Computed values

[LDA] ilmenite NiTiO3 (R-3) (remark: not the ground state): largest local magnetic moment (spin contribution) = 1.485 Bohr magnetons [observed: ordered moment = 2.25 μB (powder, for Ni, neutron diffraction)]